{"compound": "Na6HgSb", "space_group": "P-6m2", "method": "PBEsol", "density of states within about 0.4 eV of the Fermi energy [states/eV per atom]": 0.372}
{"compound": "ordered Si₀.₇₅Ge₀.₂₅C", "space_group": "Pm3̄m", "method": "PBE", "remark": "doubtful", "density of states within about 0.4 eV of the Fermi energy [states/eV per atom]": 0.214}
{"compound": "Hf₃As₂S₃", "space_group": "P6̄2m", "system": "neutral vacancy on the S sublattice, cell size N_atoms = 24", "method": "PBE", "remark": "doubtful: the average over energy may be far from the value at the Fermi level itself, and can even change the other way", "density of states within about 0.4 eV of the Fermi energy [states/eV per atom]": 0.227}
{"compound": "Hf₂Si", "space_group": "I4/mcm", "system": "neutral vacancy on the Hf sublattice, cell size N_atoms = 24", "method": "PBE", "density of states within about 0.4 eV of the Fermi energy [states/eV per atom]": 0.649}
{"compound": "Ni₂Co₆Si₃Ge", "space_group": "Pm", "method": "LDA", "density of states within about 0.4 eV of the Fermi energy [states/eV per atom]": 0.904, "spin polarization P close to the Fermi level [%]": -21.76, "largest on-site spin moment [μ_B]": 0.633}
{"compound": "PbGe", "space_group": "F4̄3m", "system": "neutral Ge-on-Pb antisite defect, cell size N_atoms = 32", "method": "PBE", "density of states within about 0.4 eV of the Fermi energy [states/eV per atom]": 0.216}
{"compound": "Pt8Ge3Si5", "space_group": "Cm", "system": "neutral Ge-on-Si antisite (next to 1 Ge, 6 Pt and 1 Si), 32-atom cell", "method": "r2SCAN", "density of states within about 0.4 eV of the Fermi energy [states/eV per atom]": 0.240}
{"compound": "Al₂Ta₃Zr₃C₄", "space_group": "P3̄m1", "system": "C-site N (site 2 of 2), x_N = 25%", "method": "PBE", "density of states within about 0.4 eV of the Fermi energy [states/eV per atom]": 0.339}
{"compound": "MAX-phase GaTa₂C", "method": "LAK", "density of states within about 0.4 eV of the Fermi energy [states/eV per atom]": 0.313}
{"compound": "Sn₅Li₂", "space_group": "P4/mbm", "method": "WC", "density of states within about 0.4 eV of the Fermi energy [states/eV per atom]": 0.334}
{"compound": "NbTa₂C₃", "space_group": "C2/m", "system": "C-site S (site 2 of 2), sublattice concentration 1/15", "method": "r2SCAN+SOC", "density of states within about 0.4 eV of the Fermi energy [states/eV per atom]": 0.331}
{"compound": "Ti4Si3Ge", "space_group": "Fmmm", "system": "neutral Ge vacancy, 32-atom cell", "method": "PBE", "density of states within about 0.4 eV of the Fermi energy [states/eV per atom]": 0.727}
{"compound": "NiIr₂RuSi₈", "space_group": "Cmmm", "system": "Ir-site Zn, sublattice concentration 1/4", "method": "LDA", "density of states within about 0.4 eV of the Fermi energy [states/eV per atom]": 0.289}
{"compound": "NiMnP", "space_group": "P6̄2m", "method": "r2SCAN", "density of states within about 0.4 eV of the Fermi energy [states/eV per atom]": 0.559, "spin polarization P close to the Fermi level [%]": -23.02, "largest on-site spin moment [μ_B]": 2.799}
{"compound": "ordered In₀.₅Ga₀.₅Sb", "space_group": "R3m", "method": "PBE", "remark": "doubtful", "density of states within about 0.4 eV of the Fermi energy [states/eV per atom]": 0.065}
{"compound": "Al₄NiCoRu₂", "space_group": "R3̄m", "system": "Ru-site Pd, sublattice concentration 1/8", "method": "SCAN", "density of states within about 0.4 eV of the Fermi energy [states/eV per atom]": 0.249}
{"compound": "ordered W₀.₅Mo₀.₅N", "space_group": "Pmm2", "system": "W-site Bi, sublattice concentration 1/8", "method": "PBE", "density of states within about 0.4 eV of the Fermi energy [states/eV per atom]": 0.462}
{"compound": "Th2Ga", "space_group": "I4/mcm", "system": "Zn substituting for Ga, 1 in 8", "method": "PBEsol", "density of states within about 0.4 eV of the Fermi energy [states/eV per atom]": 1.050}
{"compound": "Al2SbBi", "space_group": "P4mm", "method": "LDA", "density of states within about 0.4 eV of the Fermi energy [states/eV per atom]": 0.231}
{"compound": "ordered Ba₀.₇₅Sr₀.₂₅", "space_group": "Fm3̄m", "method": "PBEsol", "density of states within about 0.4 eV of the Fermi energy [states/eV per atom]": 1.444, "G_Hill [GPa]": 6.13, "Hill Young's modulus EH [GPa]": 15.26, "ΔH_mix from the Im3̄m end members Ba and Sr [meV per atom]": 3.770, "Poisson's ratio (Voigt–Reuss–Hill average)": 0.245, "vL (polycrystal) [km/s]": 2.221}
{"compound": "Si₆C₅Ge", "space_group": "Cm", "system": "neutral Si-on-C antisite defect (site 5 of 5), cell size N_atoms = 24", "method": "PBEsol", "density of states within about 0.4 eV of the Fermi energy [states/eV per atom]": 0.091}
{"compound": "ordered Ge₀.₇₅Sn₀.₂₅", "space_group": "Pmn2₁", "method": "PBEsol", "density of states within about 0.4 eV of the Fermi energy [states/eV per atom]": 0.090}
{"compound": "covellite CuS", "space_group": "P6₃/mmc", "system": "Cu-site Sb (3-fold site), x_Sb = 16.7%", "method": "LDA", "remark": "doubtful: the cell's symmetry or starting geometry may have kept it from a lower structure", "density of states within about 0.4 eV of the Fermi energy [states/eV per atom]": 0.448}
{"compound": "Re₃₆SeN₁₁", "space_group": "R32", "method": "BLYP", "density of states within about 0.4 eV of the Fermi energy [states/eV per atom]": 0.436}
{"compound": "NbAsP", "space_group": "C2/m", "system": "P-site Se, sublattice concentration 1/12", "method": "LDA", "density of states within about 0.4 eV of the Fermi energy [states/eV per atom]": 0.186}
{"compound": "orthorhombic FeTe₂", "system": "Fe-site Co, x_Co = 25%", "method": "BLYP", "density of states within about 0.4 eV of the Fermi energy [states/eV per atom]": 0.548}
{"compound": "cubic antiperovskite AgMn₃N", "method": "r2SCAN", "density of states within about 0.4 eV of the Fermi energy [states/eV per atom]": 0.278, "spin polarization P close to the Fermi level [%]": -30.36, "largest on-site spin moment [μ_B]": 3.644, "experiment": "ordered moment = 3.1 μB (powder, for Mn, 4.2 K, neutron diffraction)"}
{"compound": "NiTi", "space_group": "P4/mmm", "method": "revTPSS", "density of states within about 0.4 eV of the Fermi energy [states/eV per atom]": 1.378, "intraband plasma frequency ωp (isotropic average) [eV]": 5.785, "ωp (basal plane) [eV]": 5.708, "free-carrier plasma energy in the c direction [eV]": 5.934, "orientation-averaged ρλ product [10⁻¹⁶ Ω m²]": 5.364, "ab-plane ρ × λ [10⁻¹⁶ Ω m²]": 5.459}
{"compound": "CGeSi₆", "space_group": "P3m1", "method": "LAK", "density of states within about 0.4 eV of the Fermi energy [states/eV per atom]": 0.065}
{"compound": "ordered Ta₀.₅Nb₀.₅N", "space_group": "P6̄", "system": "Ta-site W (3-fold site), x_W = 11.1%", "method": "r2SCAN", "density of states within about 0.4 eV of the Fermi energy [states/eV per atom]": 0.150}
{"compound": "A15 Nb₃Ge", "method": "r2SCAN", "density of states within about 0.4 eV of the Fermi energy [states/eV per atom]": 1.062}
{"compound": "HfWO5", "space_group": "Pm", "system": "N substituting for O (site 2 of 5), 20% N", "method": "RPBE", "remark": "doubtful", "density of states within about 0.4 eV of the Fermi energy [states/eV per atom]": 0.572}